Computed values

Sc2RhGa3 (space group Fmmm, no. 69); r2SCAN; absorption of a small sphere in water (400 to 700 nm): 15 μm²/μm³; absorption of a small sphere in water (700 to 1350 nm): 4.8 μm²/μm³
Er4I5 (space group C2/m); r²SCAN+rVV10; volume: 33.1 Å³ per atom; vs experiment: volume 34.12 Å³/atom (diffraction)
Mn2CoB2 (space group Cmmm, no. 65); r2SCAN; mean Bader charge (Mn): 0.76 e; mean Bader charge (Co): -0.17 e; mean Bader charge (B): -0.67 e
EuFe4Sb12 (space group Im-3, no. 204); r2SCAN; electrons per atom (filled shells, Eu 5d): 1.8; electrons per atom (filled shells, Eu 4f): 6.9; band centre from the Fermi level (filled shells, Eu 4f): -0.44 eV; electrons per atom (filled shells, Fe 3d): 7.0; band centre from the Fermi level (filled shells, Fe 3d): -1.75 eV; electrons per atom (filled shells, Sb 5s): 1.7